Simulation summary

ThZr(CN2)N2 (No. 6)
functional: r2SCAN
formation energy: -1.27 eV/atom

LiSr2TcO6 (No. 87)
functional: r2SCAN with independent particles and HSE06's gap, at 589 nm
birefringence at 589 nm, if that lies below the direct gap: 0.036
refractive index at 589 nm, if that lies below the direct gap: 2.81

SrPtCd (No. 189)
functional: LDA
density: 9.70 g/cm³
states at Fermi level: 0.28 per eV per atom

Rb2Se2S (No. 36)
functional: r2SCAN+rVV10
volume: 32.5 Å³/atom

MgNiN (No. 187)
functional: r2SCAN+rVV10
share of sunlight that a flat surface absorbs: 57 %
plasmonic quality −ε1/ε2 at 633 nm: 0.00
reflectance at 633 nm: 35 %

NbSeS (No. 8)
functional: r2SCAN
width of the hyperbolic range of photon energy: 0.13 eV
chroma C*: 23
lightness L*: 70
redness a*: 0.00
yellowness b*: 23
least plasma energy over polarisations: 0.64 eV

BaMgBiCl (No. 129)
functional: HSE06
calculated band gap: 1.59 eV

CsBrF (No. 139)
functional: rev-vdW-DF2
formation energy: -1.90 eV/atom

sodium tetrathiovanadate (Na3VS4) (No. 114)
functional: HSE06
calculated least direct gap: 1.99 eV

Zr3Zn (No. 221)
functional: r2SCAN
density: 6.88 g/cm³
energy above competing phases: 36 meV/atom
states at Fermi level: 0.75 per eV per atom

yttrium sesquioxide (Y2O3) (No. 167)
functional: evGW0 from r2SCAN
least direct gap by evGW0: 6.89 eV
measured: Y2O3 (Ia-3): band gap 5.6 eV (approximate value)

NaTaN2 (R-3m)
functional: r2SCAN
density: 8.03 g/cm³

RbSbCl2F4 (C2/m)
functional: HSE06
calculated least direct gap: 5.20 eV

KCu2As2 (I4/mmm)
functional: isotropic Eliashberg theory in PBEsol
superconducting temperature by isotropic Eliashberg theory: 0.0 K

B2 YbAu
functional: PBEsol, quasi-harmonic to first order
mean linear thermal expansion at 300 K by PBEsol: 16.2 10⁻⁶/K
mean linear thermal expansion from 300 to 1000 K by PBEsol: 16.7 10⁻⁶/K
mean Grüneisen parameter at 300 K by PBEsol: 1.88
thermal pressure coefficient at 300 K by PBEsol: 3.66 MPa/K

Ni4Be3Si (Im-3m)
functional: phonons alone in r2SCAN, at 300 K
mean free path of electrons at 300 K in r2SCAN: 6.9 nm

NpB2C (No. 166)
functional: r2SCAN
volume: 11.4 Å³/atom

Hf2TiGeO8 (No. 82), gap: G0W0
functional: the Bethe-Salpeter equation (on r2SCAN's bands, from G0W0's gap)
calculated photon energy of the first bright exciton (counted from G0W0's gap): 4.78 eV

NaTlCl3 (No. 146)
functional: r2SCAN+rVV10
static dielectric constant: 8.6

Pd2CdIn2 (No. 164)
functional: PBEsol
magnetic moment: 0.00 μB/atom

RbMg2BiTe (I4mm)
functional: r2SCAN+rVV10
density: 4.62 g/cm³
energy above competing phases: -12 meV/atom
cohesive energy: 2.72 eV/atom

PtSn3SiO4 (R3m)
functional: r2SCAN+rVV10
magnetic moment: 0.00 μB/atom

Zr2Nb2MoAl (No. 38)
functional: r2SCAN
formation energy: -0.19 eV/atom

NbMoO5Br (No. 8)
functional: r2SCAN+rVV10
magnetic moment: 0.00 μB/atom

copper zinc tin sulphide (Cu2ZnSnS4) (No. 82)
functional: r2SCAN
volume: 19.8 Å³/atom
measured: volume 20.02 Å³/atom (293 K, diffraction)

Rb2WO2F4 (No. 8)
functional: r2SCAN
magnetic moment: 0.00 μB/atom

OsRhIr2Al4 (No. 123)
functional: PBE
density: 11.94 g/cm³
energy above competing phases: -25 meV/atom
cohesive energy: 6.19 eV/atom
states at Fermi level: 0.19 per eV per atom

K2SrMgI4Br2 (No. 36)
functional: HSE06
calculated band gap: 4.79 eV

GdNiH3 (No. 63)
functional: r2SCAN
magnetic moment: 1.58 μB/atom

Y2PPo (No. 166)
functional: PBEsol
resistivity at 300 K: 27.2 μΩ cm

Mg3Pd2AuH3 (No. 115)
functional: r2SCAN
volume: 12.4 Å³/atom

potassium tetrabromogallate (KGaBr4) (No. 88)
functional: r2SCAN+rVV10
volume: 32.6 Å³/atom